According to r²SCAN+D3, clinopyroxene calcium magnesium metasilicate (remark: of the electrons alone, at long wavelengths) has a refractive index of 1.69 and a Δn of 0.0372. In the lab, it shows a refractive index of 1.695 (powder, white light) and a size of the birefringence of 0.029 (diopside, at 589 nm).

According to RPBE, marokite (CaMn₂O₄) has an enthalpy of formation of -1.99 eV atom⁻¹.

At the r²SCANh level, tetragonal dysprosium vanadate (I4₁/amd, tetragonal) shows a bulk modulus of 148 GPa. Experiment gives it a bulk modulus of 140 GPa (from the elastic constants).

At the B3LYP level, GdRh2Si2 (I4/mmm) shows a Gd spin moment of 7.15 μ_B.

According to HSE06, B1 strontium selenide has an enthalpy of formation of -2.27 eV atom⁻¹. Experiment gives SrSe (Fm-3m) a formation enthalpy of -385.8 kJ/mol (298 K).

At the MS2 level, sursassite Mn₂Al₃Si₃O₁₁(OH)₃ shows a Mn spin moment of 4.21 μ_B.

According to PBE, monoclinic thallium gallium diselenide (remark: it relaxed far from the starting structure) has a unit-cell edge length a of 11.037 Å, a b-axis length of 10.999 Å, a c of 16.053 Å and an interaxial angle β of 99.52 °. Experiment gives it a = 10.772, b = 10.771, c = 15.636 Å (monoclinic layered, literature crystal structure, on the paper's own axes).

At the HSE06 level, cubic antimony trioxide (Fd3̄m, cubic) shows an average volume per atom of 19.0 A^3/atom. Experiment gives Sb2O3 (Fd-3m) a volume of 17.34 Å³/atom (diffraction).

At the optB86b-vdW level, HoRh (Pm-3m) (remark: 4f moments left out) shows a Rh spin moment of 0.00 μ_B.

At the PBE0 level, zabuyelite (Li2CO3) (C2/c) shows a calculated minimum direct energy gap of 8.21 eV. Measurements on Li2CO3 (C2/c) find an optical gap of 7.5 eV (roughly, between 7.1 and 7.6 eV by the onset's assumed shape, at 295 K, by reflection electron energy loss spectroscopy).

According to HSE06, corrected for spin-orbit coupling, orthorhombic Cs₂ZnSn₃Se₈ (P2₁2₁2₁, orthorhombic) (remark: it relaxed far from the starting structure) has a calculated minimum direct energy gap of 2.30 eV. When it is measured, the band gap is 2.12 eV (orthorhombic).

At the revTPSS level, YFe3 (R-3m) shows a net magnetization of 1.35 μ_B/atom. When it is measured, the saturation moment per atom is 1.25 μB.

At the HSE06 level, cubic Ca₃Al₂Si₃O₁₂ (Ia3̄d, cubic) shows a unit-cell edge length a of 11.849 Å. Measurements on it find a = 11.87 Å (grossularite).

According to HSE06, spinel CuRh₂S₄ has a Debye temperature of 288 K.

According to B3LYP, green phase Y211 (remark: in its own antiferromagnetic order) has a net magnetization of 0.00 μ_B/atom.

According to MS2, B1 potassium bromide has an average volume per atom of 36.0 A^3/atom. When it is measured, the volume is 35.94 Å³/atom (diffraction).

At the revPBE+D3 level, tetragonal copper cobalt tin sulfide (I4̄2m, tetragonal) (remark: D3 may have made this false; in its own antiferromagnetic order) shows a net magnetization of 0.00 μ_B/atom.

According to LAK, almandine (Fe₃Al₂Si₃O₁₂) has an average volume per atom of 9.7 A^3/atom. In experiments on it, the volume is 9.54 Å³/atom (100 K, diffraction).

According to rVV10, alpha-beryllium hydride has an enthalpy of formation of -0.12 eV atom⁻¹. When BeH2 (phase not stated) is measured, the formation enthalpy is -4.6 kcal/mol (298.15 K).

According to PBE0, cubic Laves phase ytterbium dialuminide has an average volume per atom of 21.1 A^3/atom.

At the B3LYP level, cubic zinc chromite (Fd3̄m, cubic) shows a calculated minimum direct energy gap of 4.69 eV.

According to PBE0, huanzalaite (magnesium tungstate) has a static dielectric constant of 13.5. When it is measured, the static permittivity is 18 (298 K, eps22 component, 5-500 kHz).

At the HSE06+D3 level, Be2(BO3)(OH) (Pbca) shows a static dielectric constant of 4.6.

At the vdW-DF3-opt2 level, awaruite (FeNi₃) shows a unit-cell edge length a of 3.514 Å. Measurements on FeNi3 (Pm-3m) find a = 3.545 Å (AuCu3 I type (L1_2)).

At the LDA level, kyawthuite (BiSbO4) (C2/c) shows an ω_max(Γ) with LO-TO splitting of 751 cm^-1.

According to B3LYP, tetragonal RuIn₃ (P4₂/mnm, tetragonal) has a unit-cell edge length a of 7.111 Å and a c of 7.442 Å. When RuIn3 (P42/mnm) is measured, a = 7.003, c = 7.247 Å (diffraction).

At the r²SCANh level, orthorhombic GdPd (Cmcm, orthorhombic) shows an enthalpy of formation of -0.88 eV atom⁻¹. In the lab, it shows a formation enthalpy of -165.2 kJ/mol, or -0.8561 eV/atom (powder, direct synthesis calorimetry).

According to B3LYP, orthorhombic gadolinium aluminate has an isotropic shear modulus of 115 GPa, an aggregate Young's modulus of 288 GPa, an aggregate Poisson's ratio of 0.251, a second-order elastic constant C11 of 286 GPa, a second-order elastic constant C12 of 127 GPa and a second-order elastic constant C13 of 111 GPa. Experimentally, it has a shear modulus of 120 GPa (perovskite, isotropic aggregate value).

At the PBE+D3 level, livingstonite (HgSb₄S₈) (remark: of the electrons alone, at long wavelengths) shows a refractive index of 3.59 and a Δn of 0.607.

At the B3LYP level, xenotime holmium phosphate (remark: 4f levels left out) shows a calculated minimum direct energy gap of 8.20 eV.

According to PBE, monoclinic GdCd₄O(BO₃)₃ (Cm, monoclinic) has an enthalpy of formation of -2.00 eV atom⁻¹.

According to PBE+D3, demicheleite-(I) (bismuth sulfoiodide) has an enthalpy of formation of -0.46 eV atom⁻¹. Experiment gives BiSI (Pnma) a formation enthalpy of -120 kJ/mol (at 298 K, by electromotive force measurements).